Simulation summary

DFT-HSE06 predicts that tetragonal InGd$_3$O (#115) has a formation energy of -1.4 eV/atom.
HISS gives trigonal AlRh$_2$Si$_2$ (#164) a density of states within about 0.2 eV of the Fermi energy of 0.176 states/eV per atom, a polycrystalline shear modulus in the Voigt-Reuss-Hill approximation of 75.37 GPa, a modulus of elasticity (Hill average) of 201.6 GPa, an elastic modulus C$_{11}$ of 307.7 GPa, an elastic modulus C$_{12}$ of 121.1 GPa and an elastic modulus C$_{13}$ of 154.6 GPa.
PET-OMAD-S (machine-learned potential) gives LiAgGa2Te4 (I-4) a polycrystalline shear modulus in the Voigt-Reuss-Hill approximation of 15.29 GPa, a modulus of elasticity (Hill average) of 40.20 GPa, a highest zone-center phonon frequency of the computed cell of 332.6 cm^-1, a formation energy referenced to the I$\bar{4}$2d phases of LiGaTe$_2$ and AgGaTe$_2$ of -0.929 meV/atom, a Voigt-Reuss-Hill Poisson ratio ν$_{VRH}$ of 0.315 and a longitudinal wave velocity of the polycrystalline aggregate of 3.246 km/s.
PET-OMAD-S (machine-learned potential) gives rhombohedral Al$_4$BSb$_5$ (#160) a lowest zone-center optical phonon frequency (negative if imaginary) of 35.30 cm^-1.
DFT-HSE06 gives tetragonal ZnAgCdPt (#99) (remark: doubtful: it relaxed to a cell whose proportions differ from the given one's by over 8%) a formation energy of -0.2 eV/atom.
rVV10 predicts that trigonal Sn$_2$WSSe$_5$ (#156) has a density of states within about 0.2 eV of the Fermi energy of 0.244 states/eV per atom, a polycrystalline shear modulus in the Voigt-Reuss-Hill approximation of 20.47 GPa, a modulus of elasticity (Hill average) of 52.15 GPa, an elastic modulus C$_{11}$ of 107.0 GPa, an elastic modulus C$_{12}$ of 32.82 GPa and an elastic modulus C$_{13}$ of 17.30 GPa.
PET-MAD-S 1.6 (machine-learned potential) gives Ac4N2TeSeI2 (Cm) a polycrystalline shear modulus in the Voigt-Reuss-Hill approximation of 15.40 GPa, a modulus of elasticity (Hill average) of 39.92 GPa, a highest zone-center phonon frequency of the computed cell of 460.5 cm^-1, a formation energy referenced to the C2/m phases of Ac$_2$NSeI and Ac$_2$NTeI of 8.034 meV/atom, a Voigt-Reuss-Hill Poisson ratio ν$_{VRH}$ of 0.296 and a longitudinal wave velocity of the polycrystalline aggregate of 2.747 km/s.
When TiO2 (P42/mnm) is measured, the volume is 10.41 Å³/atom (diffraction). DFT-r2SCAN gives cubic titanium dioxide (#227) a volume per atom of 12 Å^3/atom.
DFT-HSE06 gives tetragonal HgAgCuSiTe$_4$ (#82) a computed energy gap of 0.7 eV.
DFT-PBEsol predicts that hexagonal Co$_2$Ru$_3$Ta (#187) has a density of states within about 0.2 eV of the Fermi energy of 1.134 states/eV per atom, a spin polarisation of the electronic states near the Fermi level of 10.77 %, a polycrystalline shear modulus in the Voigt-Reuss-Hill approximation of 90.31 GPa, a modulus of elasticity (Hill average) of 244.1 GPa, an elastic modulus C$_{11}$ of 405.2 GPa and an elastic modulus C$_{12}$ of 228.0 GPa.
PBEsol+DMFT predicts that güggenite (Cu$_2$MgO$_3$) has a largest local d moment surviving at long times in the paramagnet of 0.851 μB and a maximum instantaneous local moment of a d shell of 0.936 μB.
DFT-PBEsol predicts that orthorhombic cobalt metasilicate (#51) has a largest on-site spin moment of 2.694 μB.
DFT-PBEsol predicts that orthorhombic tantalum monohydride (#66) has an electrical resistivity at 300 K of 9 uOhm cm.
AM05 predicts that tetragonal CuLa$_2$LiO$_2$S$_2$ (#115) (remark: doubtful) has an effective mass of electrons of 0.59 m_0.
In the lab, CaBr2 (Pnnm) shows a formation enthalpy of -682.8 kJ/mol. optB88-vdW predicts that CaBr2 (Fm-3m) (remark: doubtful: it includes the strain energy of another functional's geometry) has a formation energy of -2.3 eV/atom.
OFR2 predicts that orthorhombic Ni$_2$W (#71) has a density of states within about 0.2 eV of the Fermi energy of 0.597 states/eV per atom and a Fermi velocity averaged over the Fermi surface of 4.173 10⁵ m/s.
DFT-PBEsol gives tetragonal Mn$_3$Ge (#139) ((100) plane strained biaxially by +0.5%) (remark: not the ground state) a volume per atom of 12 Å^3/atom.
DFT-r2SCAN gives orthorhombic Zn$_3$Ca$_2$SrBa$_6$ (#35) a lowest zone-center optical phonon frequency (negative if imaginary) of 25.05 cm^-1.
DFT-HSE06 gives orthorhombic NbTi$_3$C$_2$N$_2$ (#25) a net magnetic moment μ of 0.2 μB/atom.
r2SCAN+rVV10 gives MgSn3O4 (Amm2) a computed energy gap of 1.1 eV.
MS2 gives orthorhombic TaHfSi (#46) a formation energy of -0.6 eV/atom.
PET-OMAD-S (machine-learned potential) gives tetragonal AgPdSr$_2$ (#123) a bulk modulus of 39 GPa.
WC gives Mg2LaSi2 (P4/mmm) a volume per atom of 21 Å^3/atom.
GW (G0W0@HSE06) gives orthorhombic ordered In$_{0.5}$Ga$_{0.25}$Al$_{0.25}$Sb (#25) a computed energy gap of 0.9 eV.